Computed values

BaCaCo2O8 in C2
functional: SOGGA
net magnetic moment: 0.17 μB per atom

Sb2S3 in R-3c, at 1.5 GPa
functional: GLLB-SC
calculated band gap: 1.87 eV
experiment: Sb2S3 (Pnma) at ambient pressure: band gap = 1.78 eV (298 K, direct)

CO2 in P42/mnm
functional: r²SCAN+D3(BJ)
remark: doubtful: two programs disagree under rVV10
volume: 14.0 Å³ per atom
experiment: CO2 (Pa-3): volume = 14.82 Å³/atom (150 K, diffraction)

orthorhombic MoF6, +0.75% uniaxial strain parallel to [001]
functional: HSE06+D3(BJ)
calculated smallest direct gap: 5.785 eV

MgNbRh2 in Fm-3m
functional: r2SCAN
density: 8.756 g/cm³
mean distance to the nearest neighbour: 2.710 Å
lattice constant a: 6.258 Å
mean distance from the Rh site to its 8 nearest neighbours: 2.710 Å

Ga4Bi3N in Pm-3m
functional: r2SCAN
density: 8.289 g/cm³
mean distance to the nearest neighbour: 2.845 Å
lattice constant a: 5.691 Å
mean distance from the Bi site to its 6 nearest neighbours: 2.845 Å

HfMnRhFe in P4/nmm
functional: SevenNet-l3i5 (machine-learned potential)
volume: 14.5 Å³ per atom

In4Hf2WO12 in P1
functional: r2SCAN
volume: 12.2 Å³ per atom

IrCo4NiGa2 in R-3m
functional: r2SCAN
density of states within about 0.2 eV of the Fermi level: 0.501 states/eV per atom
spin polarisation near the Fermi level: -31.74 %
largest spin moment on one atom: 1.694 μB

TiMnFe2Ir2Al2 in I-4
functional: r2SCAN
remark: doubtful
largest spin moment on one atom: 3.351 μB

Hg5Zn2Te7 in R-3m
functional: PET-OMat-S (machine-learned potential)
lowest optical phonon at the zone centre (negative if imaginary): -65.92 cm⁻¹

Ca2Cu3AlPb4 in P-4m2
functional: r2SCAN
density of states within about 0.2 eV of the Fermi level: 0.317 states/eV per atom

WSn2S5Se in P3m1
functional: rev-vdW-DF2
density: 5.617 g/cm³
mean distance to the nearest neighbour: 2.546 Å
lattice constant a: 3.568 Å
lattice constant c: 17.71 Å
mean distance from the W site to its 6 nearest neighbours: 2.535 Å

FePd3B4 in Pmm2, magnetic configuration: parallel
functional: AM05
net magnetic moment: 0.15 μB per atom

NbRu3O8 in C2/m
functional: r2SCAN
density of states within about 0.4 eV of the Fermi level: 0.656 states/eV per atom

MnSi2 in P4/mmm
functional: LDA
remark: doubtful: it includes the strain energy of another functional's geometry
formation energy: -0.18 eV per atom